With r2SCAN, we obtain for post-perovskite calcium metastannate a shear modulus of 78 GPa and a Young's modulus of 200 GPa. Experiment gives CaSnO3 (Pnma) a shear modulus of 89.3 GPa (powder, ultrasonic interferometry). Calculations on zinc-blende GaN in F-43m (temperature: 300) with PBEsol yield a lattice thermal conductivity in its best direction at 300 K by the Boltzmann equation in PBEsol of 215.61 W/(m K), a mean lattice thermal conductivity with one isotope of each element at 300 K by the Boltzmann equation in PBEsol of 303.70 W/(m K), a share of the heat-carrying phonons' scattering that is by four-phonon collisions at 300 K by the Boltzmann equation in PBEsol of 7.0 %, a free path beyond which half of the heat is carried at 300 K by the Boltzmann equation in PBEsol of 283.2 nm, a lattice thermal conductivity along a at 300 K by the Boltzmann equation in PBEsol of 215.61 W/(m K) and a lattice thermal conductivity along b at 300 K by the Boltzmann equation in PBEsol of 215.61 W/(m K). In experiments on GaN (P63mc), the thermal conductivity is 2 W/(cm K) (single crystal, 1e+18 carriers per cm³, in the basal plane, 298 K, n-type, laser flash). With r2SCAN, we obtain for ZnMnS2 in I-42d an energy of formation of -1.04 eV per atom. With HSE06, we obtain for ordered CdIn3SnAs0.5P4.5 in C2 a calculated least direct gap of 1.19 eV. With r2SCAN, we obtain for ScSe2 in C2/m a volume of 23.2 Å³ per atom. Calculations on Tl2SiF6 (thallium fluorosilicate) in Fm-3m with r²SCAN+rVV10 yield a density of 6.31 g/cm³, an energy above competing phases of 7 meV/atom and a cohesive energy of 4.51 eV/atom. Experiment gives it a density of 5.72 g/cm³. With r2SCAN, we obtain for ordered PbHf0.75Ti0.25O3 in Pc a volume of 14.0 Å³ per atom. With r²SCAN+rVV10, we obtain for an ordered BeTe0.5Se0.5(1 1 2) slab in P-4m2 an ionization potential of 5.75 eV. Calculations on SrCu2InSn in P4/nmm with r2SCAN yield a net moment of 0.00 μB per atom. With r2SCAN, we obtain for Li3CuS8 in Pc an energy of formation of -0.53 eV per atom. Calculations on a La3Ni3Si7(1 1 3) slab in Amm2 (ISPIN = 1) with r2SCAN yield a surface energy of 1.28 J/m². Calculations on AgScS2 in Pnma with r²SCANh, of the electrons alone, at long wavelengths yield a birefringence of 0.101 and a refractive index of 2.690. Calculations on Tl5SrTiNbSe8 in Pc with r²SCAN+rVV10 yield a shear modulus of 8 GPa and a Young's modulus of 21 GPa. Calculations on a BaPt2Au(01-18) slab in R-3m with PBEsol yield a work function of 2.93 eV. Calculations on MgTiB4 in P6/mmm with r²SCAN with the coupling to phonons yield a Sommerfeld coefficient γ in r2SCAN of 2.39 mJ/(mol K²). Calculations on SiP in P-6c2 (carriers: electrons) with HSE06 with spin-orbit coupling where it matters, over all directions yield a mean electron mass of 0.42 electron masses. With r²SCANh, we obtain for TiTaO3N in P21/c a static permittivity of 26.0. With r²SCAN+U, we obtain for CuTiO3 (copper(II) titanate) in Ibca a net moment of 0.00 μB per atom. With HSE06, we obtain for ordered BeSe0.5S0.5 in P-4m2 a calculated least direct gap of 3.61 eV and a calculated band gap with spin-orbit coupling of 3.28 eV. With r2SCAN, we obtain for Li2Al2Ta2O9 in P-3c1 a net moment of 0.00 μB per atom. With r2SCAN, we obtain for LiYMgMoN4 in Pc a bulk modulus of 89 GPa. Calculations on a Cd9Ga4Te11(0 1 0) slab in Pmm2 with r²SCAN+rVV10 yield a surface energy of 0.38 J/m². With HSE06, we obtain for Sr2MgTeO6 in R-3m a calculated band gap of 5.02 eV. With r2SCAN, we obtain for Li2Cu4TiWTe8 in I-4m2 (carriers: holes, per-atom: 0.1) a superconducting temperature with 0.1 holes per atom in r2SCAN of 3.1 K, a superconducting temperature by anisotropic theory with 0.1 holes per atom in r2SCAN of 3.0 K, an electron-phonon coupling λ with 0.1 holes per atom in r2SCAN of 0.82 and a logarithmic mean energy of the phonons that couple with 0.1 holes per atom in r2SCAN of 5.9 meV.